r²SCAN+U predicts that Ba₂ScMoO₆ in P4₂/mnm, No. 136 has a hydrostatic pressure coefficient of the energy gap of -13.2 meV/GPa, a computed volume deformation potential of the band gap a_V of 2.09 eV, a volume dependence of the magnetic moment, ∂ln m/∂ln V of 0.30 and a bulk modulus of 158 GPa. r²SCAN predicts that Sc4C3 in I-43d has a hydrostatic pressure coefficient of the energy gap of -28.1 meV/GPa, a computed volume deformation potential of the band gap a_V of 3.33 eV, a computed change in the smallest direct energy gap per unit volumetric strain of 3.33 eV and a bulk modulus of 118 GPa. In the lab, it shows a bulk modulus of 157 GPa. r²SCAN+rVV10 gives AgCd2AlSe4 in I-42m a hydrostatic pressure coefficient of the energy gap of 45.6 meV/GPa, a computed volume deformation potential of the band gap a_V of -2.62 eV, a computed change in the smallest direct energy gap per unit volumetric strain of -2.62 eV and a bulk modulus of 57.4 GPa. r²SCAN+rVV10 predicts that In₄SnSe₇ in Pc, No. 7 has a hydrostatic pressure coefficient of the energy gap of 62.4 meV/GPa, a computed volume deformation potential of the band gap a_V of -1.49 eV, a computed change in the smallest direct energy gap per unit volumetric strain of -2.17 eV and a bulk modulus of 23.9 GPa. r²SCAN+rVV10 predicts that YBiTe₃ in P2₁/m, No. 11 has a hydrostatic pressure coefficient of the energy gap of -65.7 meV/GPa, a computed volume deformation potential of the band gap a_V of 1.82 eV and a bulk modulus of 27.6 GPa. r²SCAN gives GaSb₃(PO₄)₆ in R3, No. 146 a hydrostatic pressure coefficient of the energy gap of 99.6 meV/GPa, a computed volume deformation potential of the band gap a_V of -7.19 eV, a computed change in the smallest direct energy gap per unit volumetric strain of -7.55 eV and a bulk modulus of 72.2 GPa. r²SCAN+rVV10 predicts that C₆H₆CoN₈O₄ in C2/c, No. 15 has a hydrostatic pressure coefficient of the energy gap of -33.0 meV/GPa, a computed volume deformation potential of the band gap a_V of 0.84 eV, a computed change in the smallest direct energy gap per unit volumetric strain of 0.54 eV, a volume dependence of the magnetic moment, ∂ln m/∂ln V of -0.02 and a bulk modulus of 25.6 GPa. r²SCAN gives Bi₃(O₂)(PO₄)₃ in C2, No. 5 a hydrostatic pressure coefficient of the energy gap of -26.0 meV/GPa, a computed volume deformation potential of the band gap a_V of 1.73 eV, a computed change in the smallest direct energy gap per unit volumetric strain of 3.66 eV, a volume dependence of the magnetic moment, ∂ln m/∂ln V of -0.01 and a bulk modulus of 66.4 GPa. r²SCAN predicts that SrRh₂O₄ in Pmmn, No. 59 has a hydrostatic pressure coefficient of the energy gap of 13.4 meV/GPa, a computed volume deformation potential of the band gap a_V of -1.81 eV, a computed change in the smallest direct energy gap per unit volumetric strain of -0.90 eV and a bulk modulus of 135 GPa. r²SCAN predicts that Ca2LaVN4 in Pmn21 has a hydrostatic pressure coefficient of the energy gap of 7.0 meV/GPa, a computed volume deformation potential of the band gap a_V of -0.71 eV, a computed change in the smallest direct energy gap per unit volumetric strain of -0.71 eV and a bulk modulus of 100 GPa. r²SCAN gives AgCuP₂O₆ in C2/c, No. 15 a hydrostatic pressure coefficient of the energy gap of -190 meV/GPa, a computed volume deformation potential of the band gap a_V of 4.52 eV, a computed change in the smallest direct energy gap per unit volumetric strain of 4.97 eV and a bulk modulus of 23.8 GPa. r²SCAN+rVV10 gives La₂InGaSe₅ in Cmc2₁, No. 36 a hydrostatic pressure coefficient of the energy gap of -245 meV/GPa, a computed volume deformation potential of the band gap a_V of 5.01 eV, a computed change in the smallest direct energy gap per unit volumetric strain of 4.58 eV and a bulk modulus of 20.5 GPa.